{"formula": "GaAl2Sb3", "sg": "P3m1, #156", "case": "at 8 GPa", "xc": "PET-OMAD-S (machine-learned potential)", "cell volume per atom [Å³/atom]": 25.6}
{"formula": "Sr2Mg2Au2SiGe3", "sg": "C2, #5", "xc": "HSE12+SOC", "electronic DOS in a window of about ±0.4 eV centered on the Fermi energy [states/eV per atom]": 0.191, "mixing enthalpy with respect to I-4m2 SrMgAuSi2 and I-4m2 SrMgAuGe2 [meV/atom]": -0.826}
{"formula": "delafossite CuAlO2", "sg": "R-3m, #166", "case": "+2% biaxial strain in the (10-10) plane", "expt.": "unstrained CuAlO2 (R-3m): static permittivity = 9.3 (single crystal, in the basal plane, infrared reflectance and fringe fit)", "xc": "DFT-LDA", "static ε_r": 9.7}
{"formula": "Ti2N2O", "sg": "I4/mmm, #139", "xc": "r2SCAN meta-GGA", "G_VRH [GPa]": 46.53, "aggregate Young's modulus Y (VRH) [GPa]": 128.6, "C11 [GPa]": 225.1, "C12 [GPa]": 187.4, "C13 [GPa]": 136.6}
{"formula": "Mg2Zn3Se3TeS", "sg": "Cm, #8", "xc": "MACE-MPA-0+D3(BJ) (machine-learned potential)", "v_t (polycrystal) [km/s]": 2.129, "Debye characteristic temperature from elastic data [K]": 245.5}
{"formula": "Ti4IrAg", "sg": "P4/mmm, #123", "case": "at 2 GPa", "xc": "HSE06 hybrid DFT", "electronic DOS in a window of about ±0.2 eV centered on the Fermi energy [states/eV per atom]": 0.341}
{"formula": "Y2VBiO8", "sg": "I-4m2, #119", "xc": "DD-RSH-CAM", "computed minimum direct band gap [eV]": 4.807}
{"formula": "CaCu2S2", "sg": "P-3m1", "xc": "DFT (PBEsol)", "remark": "without LO-TO splitting", "top zone-centre optical mode [cm-1]": 311}
{"formula": "Cs3RbBr4", "sg": "Cmmm", "xc": "PET-OMat-S (machine-learned potential)", "cell volume per atom [Å³/atom]": 48.8}
{"formula": "BaCrF6", "sg": "R-3m", "case": "at 8 GPa", "expt.": "BaCrF6 (R-3m) at ambient pressure: volume = 13.83 Å³/atom (diffraction)", "xc": "CHGNet 0.3.0 (machine-learned potential)", "cell volume per atom [Å³/atom]": 13.0}
{"formula": "La2GdAl3Te6", "sg": "P1, #1", "xc": "DFT (PBEsol)", "average bond length from Gd to its 9 closest atoms [Å]": 3.190}
{"formula": "In3AlAs4", "sg": "R3m, #160", "case": "+0.8% uniaxial strain along [11-20]", "xc": "HSE12s", "computed E_gap [eV]": 0.85}